Computed values

tetragonal AlGaBaSe₄ (P4/nbm), (001) biaxial strain, ε = +1.5%
functional: rev-vdW-DF2
volume: 30.3 Å³/atom

chalcopyrite CuBSe₂
functional: HSE06
volume: 17.0 Å³/atom

Hf3TiCN3 (Pm-3m)
functional: r2SCAN
volume: 11.3 Å³/atom

orthorhombic Tl₂H₂I₃Br (Fmm2)
functional: PBEsol
volume: 30.6 Å³/atom

trigonal AlIn₃As₄ (P3m1), (0001) biaxial strain, ε = -0.75%
functional: PBEsol
volume: 26.5 Å³/atom

monoclinic AsSeI (P2₁/m)
functional: MACE-MPA-0+D3(BJ) (machine-learned potential)
volume: 29.7 Å³/atom
measured: AsSeI (P21/c): volume = 30.09 Å³/atom (diffraction)

Ba2SrGa2 (P-3m1)
functional: LDA
volume: 34.6 Å³/atom

Zr4FeNi (P4/mmm)
functional: EAM (force field)
volume: 18.0 Å³/atom